First-principles data

| compound | symmetry | case | theory | remark | result | measured |
|---|---|---|---|---|---|---|
| hexagonal Nb<sub>3</sub>Co<sub>2</sub>In<sub>3</sub> | P-62m, no. 189 | - | DFT (r2SCAN) | - | lattice parameter a 7.184 Å; c-axis lattice parameter 3.089 Å; theoretical density 8.912 g/cm³; mean nearest-neighbor separation 2.708 Å | - |
| hexagonal HfCuIn | P6<sub>3</sub>mc, no. 186 | - | PET-OMat-S (machine-learned potential) | - | V/N 18.8 A^3/atom | - |
| rhombohedral CdGaAsS | R3m, no. 160 | - | DFT (PBEsol) | - | conduction-band effective mass 0.04 mₑ | - |
| RbP3 | I4/mcm | - | TM | - | calculated E<sub>g</sub> (direct) 1.275 eV | - |
| orthorhombic Ti<sub>2</sub>CuAl<sub>3</sub> | Cmmm, no. 65 | - | DFT (r2SCAN) | - | theoretical density 4.426 g/cm³; mean nearest-neighbor separation 2.723 Å; lattice parameter a 3.781 Å; lattice constant b 11.98 Å; c-axis lattice parameter 3.980 Å; mean bond length between the Cu site and its 12 nearest neighbours 2.754 Å | - |
| cubic K<sub>2</sub>NaIrF<sub>6</sub> | Fm-3m, no. 225 | - | hybrid DFT (HSE06) | - | formation energy -2.45 eV per atom | - |
| half-Heusler YPdSb | F-43m | - | PET-MAD-S 1.6+D3(BJ) (machine-learned potential) | - | formation energy -1.27 eV per atom | - |
| Sr2CuO2Cl | R-3m | - | r2SCAN+rVV10 | - | formation energy -2.42 eV per atom | - |
| YPdGa6 | P4/mmm | - | HSEsol | - | calculated VBM–CBM gap 0.00 eV | - |
| PNSe | P32 | - | DFT (PBEsol) | - | calculated VBM–CBM gap 1.63 eV | - |
| cubic Cs<sub>3</sub>As | Fm-3m, no. 225 | - | AM05 | - | V/N 42.4 A^3/atom | Cs3As (P63cm): volume 46.77 Å³/atom (293 K, diffraction) |
| hexagonal Mg<sub>3</sub>PtGa<sub>3</sub>Ge<sub>2</sub> | P-62m, no. 189 | - | hybrid DFT (HSE06) | - | calculated VBM–CBM gap 0.00 eV | - |
| orthorhombic IrNi<sub>5</sub> | Cmmm, no. 65 | -1.5% (010) biaxial strain | PBEsol+DMFT | - | largest local d moment surviving at long times in the paramagnet 0.222 Bohr magnetons; largest equal-time local magnetic moment of any d shell 1.057 Bohr magnetons; quasiparticle mass enhancement 1.674 | - |
| orthorhombic MgTiZrPd | Cmm2, no. 35 | - | hybrid DFT (HSE06) | - | calculated VBM–CBM gap 0.00 eV | - |
| trigonal Ru<sub>3</sub>Al<sub>2</sub>Sn | P-3m1, no. 164 | - | DFT (r2SCAN) | without LO-TO splitting | maximum zone-center phonon frequency (no LO-TO splitting) 301 cm^-1 | - |
| t-ZrO<sub>2</sub> | - | -2% axial strain in the [001] direction | HSE06+BSE | - | refractive index n at 589 nm with electron-hole interaction 2.343 | ZrO2 (tetragonal, P42/nmc): refractive index 2.05 (film, visible region, approximate) |
| alpha-CuInSe<sub>2</sub> | - | uniaxially strained by +1.6% along [110], zero transverse strain | DFT (PBEsol) | - | strain energy 1.868 meV per atom; σ<sub>uniaxial</sub> (tensile > 0) 1.547 GPa | - |
| trigonal BaSnSb<sub>2</sub>O<sub>8</sub> | P-3m1, no. 164 | - | HISS+SOC | - | calculated E<sub>g</sub> (direct) 4.134 eV | - |
| tetragonal SrCa<sub>5</sub>Ge<sub>2</sub>O<sub>2</sub> | I4/mmm, no. 139 | - | DFT (PBEsol) | - | V/N 21.1 A^3/atom | - |
| monoclinic Ag<sub>2</sub>Al<sub>2</sub>STe<sub>2</sub>Se | C2, no. 5 | - | PET-OMAD-S (machine-learned potential) | - | transverse sound velocity v<sub>t</sub> of the polycrystalline aggregate 1.810 km/s; Debye temperature derived from elastic moduli 204.5 K | - |
| Gd3MoO6 | R-3 | - | PET-OMat-S (machine-learned potential) | - | G<sub>H</sub> 52.05 GPa; Hill-averaged Young's modulus 138.4 GPa; C<sub>11</sub> 222.0 GPa; C<sub>12</sub> 93.30 GPa; C<sub>13</sub> 108.2 GPa; C<sub>33</sub> 165.5 GPa | - |
| MgZrN2 | R-3m | - | DFT (r2SCAN) | - | highest Γ-point phonon frequency of the simulation cell 641.7 cm^-1 | - |
| Nb2Mo2SSe7 | P3m1 | - | HISS | - | calculated VBM–CBM gap 0.00 eV | - |
| tetragonal FeCoPt<sub>2</sub> | P4/mmm, no. 123 | - | hybrid DFT (HSE06) | - | V/N 14.0 A^3/atom | - |